When In substituting for Tl in PdTl2F6 (space group Fm-3m) (1 in 8) is calculated with PBEsol, the substitution energy is 0.49 eV. When Ag6AsPS6 (space group R3) is calculated with AM05 (remark: doubtful: it includes the strain energy of another functional's geometry), the energy of mixing from Ag3AsS3 and Ag3PS3 in the R3c structure is 0.122 meV/atom. We ran r2SCAN+D3(BJ) on neutral interstitial lanthanum (La_i) in LaHCl2 (space group R3m) (28 atoms per supercell) (remark: doubtful) and found that its largest spin moment on one atom is 0.463 μB. When bromine on the oxygen site (Br_O) in BaCu2O2 (space group I4_1/amd) (substituted fraction x = 1/12) is calculated with PBEsol, the substitution energy is 2.89 eV. When ScInN2 (space group Pmc2_1) is calculated with PBEsol, the transverse speed of sound in a polycrystal is 2.876 km/s and the elastic Debye temperature is 393.1 K. We ran r2SCAN on a slab cut parallel to the (110) plane of Sc4RhGa3 (thickness ~9 Å, Al replacing the outermost Ga atoms) and found that its work function is 3.80 eV. We ran MS-B86bl on the (10-10) Hf2Fe3Sn surface (space group P6_3/mmc) (4.4 Å thick film) and found that its computed band gap is 0.00 eV. We ran PET-OMat-S (machine-learned potential) on Pd2Au3CuSn6 (space group P-3m1) and found that its bulk modulus is 79 GPa. When nitrogen on the oxygen site (N_O) in CaCu6O8 (space group Fm-3m) (substituted fraction x = 1/32) is calculated with PBEsol+U, the density of states within about 0.4 eV of the Fermi level is 0.440 states/eV per atom. We ran PBEsol on a neutral C vacancy (site 1 of 4) in Hf6NbC7 (space group R-3m) (42-atom cell) and found that its density of states within about 0.4 eV of the Fermi level is 0.194 states/eV per atom. When Cd substituting for Hg in MgHgSe2 (space group P21/m) (1 in 8) is calculated with AK13, the computed widest gap near the Fermi level is 1.435 eV and the computed gap between filled and empty levels is 1.435 eV. We ran r2SCAN on the (100) ZrTi3Nb3 surface (space group P2_1/m) (13.3 Å thick film) and found that its work function is 3.53 eV. We ran r2SCAN on the (100) AgCuTeO surface (space group P4/nmm) (3.8 Å thick film) and found that its work function is 5.09 eV. We ran r2SCAN on a neutral copper interstitial (Cu_i) in Ba2Sc2O5 (space group Ima2) (36 atoms per supercell) and found that its net spin moment of the cell is 1 μB and its largest spin moment on one atom is 0.083 μB. We ran LDA on the (001) surface of ZrIn2 (space group I41/amd) (6.8 Å film) and found that its work function is 4.25 eV. We ran r2SCAN on Ta4V4Ga3Ge (space group P2/m) and found that its density of states within about 0.4 eV of the Fermi level is 0.662 states/eV per atom, its shear modulus (Hill average) is 114.7 GPa, its Young's modulus (Hill average) is 288.0 GPa, its energy of mixing from TaVGa and TaVGe in the Imma structure is -12.15 meV/atom, its Poisson's ratio (Hill average) is 0.256 and its longitudinal speed of sound in a polycrystal is 5.609 km/s. We ran mBJ on MgBe3Ge4P8 (space group C2) and found that its electron effective mass is 0.58 electron masses. When CsCuBr3 (space group C222_1) is calculated with rev-vdW-DF2, the computed widest gap near the Fermi level is 2.663 eV and the computed gap between filled and empty levels is 0.433 eV. Measurements on it find a band gap of 1.8 eV (orthorhombic, face-sharing octahedral dimers, powder, 300 K, diffuse reflectance UV-Vis). When titanium on the scandium site (Ti_Sc) (4-fold site) in Sc2I3 (space group C2/m) (8.33% Ti-doped) is calculated with rVV10, the net spin moment of the cell is 1 μB and the largest spin moment on one atom is 0.845 μB. When the (010) surface of CsMgInAs2 (space group C2/m) (4.4 Å film) is calculated with N12-SX, the computed smallest direct gap is 1.954 eV. When palladium on the silver site (Pd_Ag) (next to 9 Ag and 3 Au) in AuAg5 (space group P-62m) (substituted fraction x = 1/30) is calculated with HSE06, the density of states within about 0.4 eV of the Fermi level is 0.230 states/eV per atom. We ran rev-vdW-DF2 on Ir2ZnAl (space group P4/mmm) and found that its density of states within about 0.4 eV of the Fermi level is 0.316 states/eV per atom. We ran r2SCAN on FePt3Cu2 (space group Cmmm) and found that its volume is 13.6 Å³ per atom. We ran r2SCAN on the (11-20) surface of MgZn3SSe3 (space group P3m1) (6.0 Å film) and found that its ionization energy is 6.26 eV. When arsenic on the gallium site (As_Ga) in chalcopyrite CuGaTe2 (10% As-doped) is calculated with r2SCAN, the computed widest gap near the Fermi level is 0.834 eV and the computed gap between filled and empty levels is 0.834 eV. In experiments on undoped CuGaTe2 (chalcopyrite, I-42d), the band gap is 1.2 eV (300 K). We ran HSE06 on a (0001) film of Cu2Sn3 (about 13 Å thick, with In for the outermost Sn) and found that its work function is 4.00 eV. We ran PBEsol on Ni3RhAg2Cu6 (space group I4mm) and found that its magnetic moment is 0.09 μB per atom. We ran rev-vdW-DF2 on the (001) ScBN2 surface (space group C2/m) (9.8 Å thick film) and found that its density of states within about 0.2 eV of the Fermi level is 0.115 states/eV per atom. When TiVMo2N4 (space group P3m1) is calculated with HSE06, the computed band gap is 0.00 eV. When a freestanding sheet of SiTe (space group C2) (2-layer-thick film) is calculated with r2SCAN+D3(BJ), the cleavage energy is 0.26 J/m². We ran r2SCAN+rVV10 on a neutral Al-on-Sc antisite in YSc2Al (space group P4/mmm) (32-atom cell) and found that its density of states within about 0.4 eV of the Fermi level is 1.093 states/eV per atom. We ran r2SCAN on ruthenium on the rhodium site (Ru_Rh) in Y2Ir3Rh (space group R-3m) (substituted fraction x = 1/4) and found that its density of states within about 0.4 eV of the Fermi level is 0.751 states/eV per atom.